1. FeIr$_5$ [#10]: DFT-r2SCAN (remark: metallic, and in good metals electrons carry most of the heat) bulk over shear modulus 1.71, longitudinal sound speed 5.40 km/s, transverse sound speed 3.09 km/s, mean sound speed 3.44 km/s, Debye temperature 425 K, minimum lattice thermal conductivity 1.1 W/(m K)
2. BaFe$_2$As$_2$ [#139]: DFT-r2SCAN bulk over shear modulus 1.66, longitudinal sound speed 4.20 km/s, transverse sound speed 2.42 km/s, mean sound speed 2.69 km/s, Debye temperature 288 K, minimum lattice thermal conductivity 0.65 W/(m K); vs expt.: Debye temperature 297 K (in the antiferromagnetic phase, from the low-temperature heat capacity, on a single crystal)
3. Sc$_2$HfZn$_6$ [#191]: DFT-r2SCAN (remark: metallic, and in good metals electrons carry most of the heat) bulk over shear modulus 1.46, longitudinal sound speed 5.08 km/s, transverse sound speed 3.04 km/s, mean sound speed 3.36 km/s, Debye temperature 390 K, minimum lattice thermal conductivity 0.94 W/(m K)
4. MnSn3Se4 [Cmmm]: r²SCAN+rVV10 (remark: metallic, and in good metals electrons carry most of the heat) bulk over shear modulus 1.98, longitudinal sound speed 4.06 km/s, transverse sound speed 2.23 km/s, mean sound speed 2.48 km/s, Debye temperature 253 K, minimum lattice thermal conductivity 0.55 W/(m K)
5. Ta$_6$W [#148]: DFT-r2SCAN (remark: metallic, and in good metals electrons carry most of the heat) bulk over shear modulus 2.90, longitudinal sound speed 4.31 km/s, transverse sound speed 2.09 km/s, mean sound speed 2.35 km/s, Debye temperature 269 K, minimum lattice thermal conductivity 0.70 W/(m K)
6. Sr$_2$LaWO$_6$ [#12]: r²SCAN+U bulk over shear modulus 3.09, longitudinal sound speed 5.37 km/s, transverse sound speed 2.55 km/s, mean sound speed 2.87 km/s, Debye temperature 346 K, minimum lattice thermal conductivity 0.95 W/(m K)
7. ZnFeO$_3$ [#2]: r²SCAN+U bulk over shear modulus 3.07, longitudinal sound speed 6.58 km/s, transverse sound speed 3.13 km/s, mean sound speed 3.52 km/s, Debye temperature 486 K, minimum lattice thermal conductivity 1.5 W/(m K)
8. In$_2$Sn$_3$S$_7$ [#11]: DFT-r2SCAN bulk over shear modulus 1.64, longitudinal sound speed 3.81 km/s, transverse sound speed 2.21 km/s, mean sound speed 2.45 km/s, Debye temperature 256 K, minimum lattice thermal conductivity 0.56 W/(m K)